| compound | symmetry | system | expt. | method | remark | result |
|---|---|---|---|---|---|---|
| LiSb3O8 | C2/m | - | LiSb3O8 (P21/c): volume 11.20 Å³/atom (diffraction) | GGA-PBEsol | - | V/N 13 Å3/atom |
| Sn4Zn4Te3Se5 | Cm, #8 | - | - | HSE | doubtful: it includes the strain energy of another functional's geometry | energy difference ΔE with respect to the Cmm2 arrangement having 58% dissimilar-atom pairs 2.420 meV/atom |
| tetragonal strontium titanium oxide | - | -3% equibiaxial strain in (001) | - | rigid-ion Morse (force field) | doubtful | E_strain 19.25 meV/atom; mean in-plane stress σ∥ (positive = tensile) -8.965 GPa |
| Y2Ni3InGe4 | P-4m2 | - | - | r²SCAN | - | V/N 17 Å3/atom |
| HfMn2Sb2 | I4/mmm | - | - | SevenNet-0 (machine-learned potential) | - | lowest ω_opt(Γ) (< 0 if imaginary) 33.24 1/cm |
| Ga5As2Sb3 | I-4m2, #119 | ε = +2.4% along [110], all other strain components zero | - | HSE | - | calculated VBM–CBM gap 0.6 eV |
| wurtzite zinc telluride | P6_3mc, #186 | - | ZnTe (zincblende, F-43m): hole mass 0.68 m_e (300 K) | TASK | - | harmonic mean of the directional hole effective masses 0.331 mₑ |
| RhCuAl2 | P4/mmm, #123 | - | - | WC | - | bulk modulus K 164 GPa |
| MgPbSSe | R3m | - | - | GGA-PBEsol | without LO-TO splitting | highest-frequency Γ mode without LO–TO splitting 231 1/cm |
| RuPd3Ge2Si2 | P4mm, #99 | - | - | PET-OMat-S (machine-learned potential) | - | heat of formation -0.4 eV per atom |
| Mg3HgZn2S6 | Cm, #8 | - | - | PET-OMAD-S (machine-learned potential) | - | lowest ω_opt(Γ) (< 0 if imaginary) 30.19 1/cm |
| Ca2CoO3Br | P4/nmm, #129 | - | - | optB86b-vdW | doubtful: it includes the strain energy of another functional's geometry | heat of formation -2.3 eV per atom |